Computed values

HSE06 predicts that MgHg4S5 [P3m1] (uniaxially strained by -3% along [1-100]) has a calculated minimum direct energy gap of 0.680 eV.
HSE06 predicts that perovskite yttrium scandate (uniaxially strained by -2% along [001]) has a calculated minimum direct energy gap of 6.419 eV and a median optical transition energy of 10.34 eV.
LDA predicts that BaPdS2 [Cmcm] ((001)-plane biaxial strain: -3%) has a calculated minimum direct energy gap of 0.613 eV.
PBEsol gives CdHgZn2S4 [I-42m] (+2% uniaxial strain along [001], other dimensions held) a calculated minimum direct energy gap of 0.860 eV.
HSE06 predicts that BaAg2C2O6 [P-3] (at the lattice parameters of PbAg2C2O6) has a calculated minimum direct energy gap of 4.889 eV.
vdW-DF3-opt2 gives Ga2TeSe4 [C2/m] a calculated minimum direct energy gap of 1.123 eV.
Measurements on KCdCO3F (P-6m2) at ambient pressure find an optical gap of 5.11 eV (powder, diffuse reflectance). GLLB-SC predicts that KCdCO3F [P-6m2] (6 GPa) has a calculated minimum direct energy gap of 4.941 eV.
HSE06 predicts that Al4NP2As [Pm] (at the lattice parameters of Ga4NP2As) has a calculated minimum direct energy gap of 0.440 eV.
r2SCAN gives Hf3TeS5 [P31m] a calculated minimum direct energy gap of 1.530 eV.
r2SCAN predicts that TiGeO4 [C2/m] has a calculated minimum direct energy gap of 3.513 eV.
HSE06 predicts that In4Al3P5As2 [R3m] (4 GPa) has a calculated minimum direct energy gap of 2.057 eV.
r²SCAN50 predicts that BaCaMo2O8 [I-4] has a calculated minimum direct energy gap of 8.393 eV and a median optical transition energy of 12.84 eV.